First-principles data

Ni7CuGe2Si2 (Pm) by r2SCAN => V/N 11 Å3/atom
RhPt4Cu2 intermetallic (R-3m) by r2SCAN => V/N 14 Å3/atom
MnNiAl2 intermetallic (Fm-3m), non-spin-polarized by r2SCAN => V/N 12 Å3/atom
Ca9CdO10 (calcium cadmium oxide) (C2/m) by r2SCAN => V/N 14 Å3/atom
Ti7Rh10Ga3 intermetallic (C2/m) by r2SCAN => V/N 15 Å3/atom
ZnAlCrSe4 (Imma) by r2SCAN => V/N 21 Å3/atom
Sc3W8N16 (scandium tungsten nitride) (R-3m) by r2SCAN => V/N 10 Å3/atom
MgZnTeSe (R3m) by HSEsol => V/N 27 Å3/atom
Ba3SiO4(O2) (C2/c) by r2SCAN => V/N 17 Å3/atom
NaY7C4 (sodium yttrium carbide) (P-6m2) by r2SCAN => V/N 24 Å3/atom
boron oxide (B2O3) (C2/c) by r2SCAN => V/N 10 Å3/atom [observed: B2O3 (P3121): volume 9.05 Å³/atom (diffraction)]
Ag2ZnGeS4 (Pc) by r2SCAN => V/N 22 Å3/atom
SrSn3O7 (strontium tin oxide) (P-1) by r2SCAN => V/N 13 Å3/atom
Ag7Au11In2 (P4mm) by r2SCAN => V/N 18 Å3/atom
Cd5H2F12 (C2/m) by HSE06+D3 => V/N 13 Å3/atom
ThPtIn intermetallic (P-62m) by r2SCAN => V/N 23 Å3/atom
BaScGe (barium scandium germanide) (P4/nmm) by r2SCAN => V/N 30 Å3/atom
BeGa2O4 (Pnma) by r2SCAN+rVV10 => V/N 9 Å3/atom
ordered W0.5Mo0.5Pt2 (Pmmm) by r2SCAN => V/N 15 Å3/atom
CrB-type YCo (Cmcm) by r2SCAN+rVV10 => V/N 21 Å3/atom
Cd3(CO3)2 (R-3c) by r2SCAN => V/N 15 Å3/atom
Cu3Mn2TaO6 (C2/m) by HSE06 => V/N 13 Å3/atom
BaIn2Te2 (barium indium telluride) (Pmm2) by r2SCAN+rVV10 => V/N 39 Å3/atom
titanium monosilicide (TiSi) (Pnma) by r2SCAN => V/N 15 Å3/atom
K3Y3AgMg3CdAlSe5S7 (P1) by r2SCAN+rVV10 => V/N 25 Å3/atom
KNa2CaPd6B2 (P6/mmm) by r2SCAN => V/N 18 Å3/atom
Hf3Zr4Pd4 intermetallic (P4/nmm) by PBEsol => V/N 19 Å3/atom
VOs intermetallic (Pm-3m) by r2SCAN => V/N 14 Å3/atom
Co2NbAl (P63/mmc) by r2SCAN => V/N 14 Å3/atom
NdAgTi2O6 (Pmc21) by r2SCAN => V/N 12 Å3/atom
alabandite (manganese sulfide) by HSE06 => V/N 18 Å3/atom [observed: volume 17.82 Å³/atom (diffraction)]
BaGa2Si2Se8 (P422) by r2SCAN+rVV10 => V/N 29 Å3/atom